Calculated properties

| Crystal | Symmetry | System | Functional | Remark | Result | experiment |
|---|---|---|---|---|---|---|
| trigonal CuBiPCl | P3m1, No. 156 | - | DFT-LDA | doubtful: the cell is unstable against strain in DFT | bulk modulus 56 GPa | - |
| monoclinic ZrPtS₄ | P2/m, No. 10 | -1.5% strain applied along the [010] axis | PBE+D3(BJ) | - | mean electron effective mass 0.44 m_e | - |
| orthorhombic CuGaSSe | Aem2, No. 39 | - | PBE+D3(BJ) | - | density of states within about 0.4 eV of the Fermi level 0.070 states/eV per atom | - |
| triclinic CsSrBr₃ | P1, No. 1 | P = 2 GPa | HSE06@PBE | - | theoretical smallest direct gap 5.675 eV | - |
| wurtzite ZnSe | P6₃mc, No. 186 | -0.8% strain applied along the [0001] axis | DFT-LDA | - | volume 21.6 Å³/atom | unstrained ZnSe (P63mc): volume 22.39 Å³/atom (diffraction) |
| rhombohedral TaNbMoP₃ | R3, No. 146 | (101̄0) biaxial strain, ε = +1.6% | GGA-PBEsol | - | density of states within about 0.2 eV of the Fermi level 0.443 states/eV per atom; energy relative to the unstrained cell 9.758 meV/atom; mean in-plane stress, positive in tension 6.646 GPa | - |
| trigonal InGaP₂ | P3m1, No. 156 | (101̄0) biaxial strain, ε = -2.25% | GGA-PBE | - | lattice constant c 19.47 Å; density 4.466 g/cm³; mean distance to the nearest neighbour 2.412 Å; shortest distance from In to its first shell of neighbours 2.501 Å; longest distance from In to its first shell of neighbours 2.536 Å; strain normal to the (10-10) plane 1.536 % | - |
| orthorhombic In₂Ga₃P₄As | Imm2, No. 44 | (010) biaxial strain, ε = -1.6% | PET-OMat-S+D3(BJ) (machine-learned potential) | - | volume 22.3 Å³/atom | - |
| orthorhombic CoCu₂Al₃ | Fmm2, No. 42 | - | SevenNet-l3i5 (machine-learned potential) | without LO-TO splitting | highest zone-center phonon frequency 409 cm-1 | - |
| monoclinic HfSSe | Pm, No. 6 | - | PBE+D3(BJ) | - | lattice constant a 6.325 Å; lattice constant b 3.659 Å; lattice constant c 11.88 Å; density 6.992 g/cm³; mean distance to the nearest neighbour 2.576 Å; β of the conventional cell 90.15 ° | - |
| rhombohedral Ca₆MgTl | R3̄m, No. 166 | (0001) biaxial strain, ε = +1.5% | SevenNet-l3i5 (machine-learned potential) | - | energy relative to the unstrained cell 1.933 meV/atom; mean in-plane stress, positive in tension 0.588 GPa | - |
| sinoite (Si₂N₂O) | - | (001) biaxial strain, ε = +3% | PBE+D3(BJ) | - | theoretical band gap 4.84 eV | - |